Simulation summary

| Crystal | Symmetry | Theory | Remark | net magnetization [μ_B/atom] | experiment |
|---|---|---|---|---|---|
| SmDy2O4I | Cmcm | PBE | 4f moments left out | 0.0 | - |
| Hg2OF2 | C2/m | r2SCAN | - | 0.0 | - |
| Mn2RbAsS | Pnma | r2SCAN+rVV10 | - | 0.0 | - |
| Be11C4N2 | R-3m | r2SCAN+rVV10 | - | 0.0 | - |
| CdKAs | P4/nmm | r2SCAN | - | 0.0 | - |
| Co2ZnSe4 | C2/m | r2SCAN | - | 0.0 | - |
| VAg2LiO4 | Pmn2_1 | r2SCAN+rVV10 | - | 0.0 | - |
| BeSO4·4H2O | P-4m2 | r2SCAN+rVV10 | - | 0.0 | - |
| Ni2Lu7Te2 | Imm2 | r2SCAN | - | 0.1 | - |
| Cs3W2F9 | R3m | r2SCAN+U | - | 0.0 | - |
| NbNi2Ba3O9 | R3m | r2SCAN+U | - | 0.2 | - |
| AuLaSi | I-4m2 | r2SCAN | - | 0.0 | - |
| OsCrCa2O6 | R-3 | r2SCAN+U | - | 0.0 | - |
| MnNbGe | P-62m | PBE | - | 0.0 | - |
| Ba2LuTaO6 | Fm-3m | r2SCANh | - | 0.0 | - |
| CuLi5Se3 | P3m1 | r2SCANh | - | 0.0 | - |
| MgH2P2O5 | Pm | PBE | - | 0.0 | - |
| InBaLiAs2 | I-4m2 | r2SCAN+rVV10 | - | 0.0 | - |
| C14 Fe2Hf | P6_3/mmc | PBE | - | 1.0 | Fe2Hf (Fd-3m): net moment = 1.12 μB/atom (at 4.2 K) |
| Al4Ni3Si3 | Im-3m | r2SCAN | - | 0.0 | - |
| PtHfSi | P-62m | r2SCAN | - | 0.0 | - |
| CsAu3O2 | P-3m1 | r2SCAN+rVV10 | - | 0.0 | - |
| AcCsO2 | R-3m | r2SCAN+rVV10 | - | 0.0 | - |
| Ni5Mg | F-43m | r2SCAN | - | 0.5 | - |
| NaOH | Ama2 | r2SCAN+rVV10 | - | 0.0 | - |
| Cl6O7 | C2 | r2SCAN+D4 | - | 0.0 | - |
| Ga2Zn3Ti | P4/nmm | r2SCAN | - | 0.0 | - |
| LiVPO4 | Cmcm | r2SCAN+U | - | 0.0 | - |
| Rh2PtO4 | P-3m1 | r2SCAN | the magnetic order is undecided | 0.1 | - |
| Sr2NiO2Cl2 | I4/mmm | PBE | - | 0.1 | - |
| Th(SeO3)2 | C2/m | r2SCAN+rVV10 | - | 0.0 | - |
| CoO | R3m | r2SCAN+U | - | 0.0 | - |